r²SCAN+rVV10 gives C18H10Cl2N2O2 (space group P-1) a volume of 10.2 Å³ per atom. In experiments on it, the volume is 10.65 Å³/atom (diffraction).

r2SCAN predicts that Ti2PdZn intermetallic (space group I4/mmm) has a volume of 15.4 Å³ per atom.

r2SCAN gives strontium palladium gallium germanide (SrPdGaGe2) (space group I-4m2) a volume of 20.1 Å³ per atom.

r²SCAN+U predicts that La3CeO4Cl4 (space group Pmm2) has a volume of 19.5 Å³ per atom.

r2SCAN gives Sc4As3Te (space group P63/mmc) a volume of 21.6 Å³ per atom.

r2SCAN predicts that VPd4Pt4 (space group I4/mmm) has a volume of 14.8 Å³ per atom.

r²SCAN+rVV10 gives TlUH2Cl8 (space group P-1) a volume of 27.7 Å³ per atom.

r²SCAN+U gives Pb4FeSb3O13 (space group R3m) a volume of 13.8 Å³ per atom.

r2SCAN predicts that SrZrTeO6 (space group P312) has a volume of 14.9 Å³ per atom.

r2SCAN predicts that Th(AsO4)F (space group C2/m) has a volume of 16.1 Å³ per atom.

r²SCAN+rVV10 predicts that Li2ZnAt4 (space group I-42m) has a volume of 37.2 Å³ per atom.

r2SCAN predicts that BaRhIn (space group C2/m) has a volume of 28.5 Å³ per atom.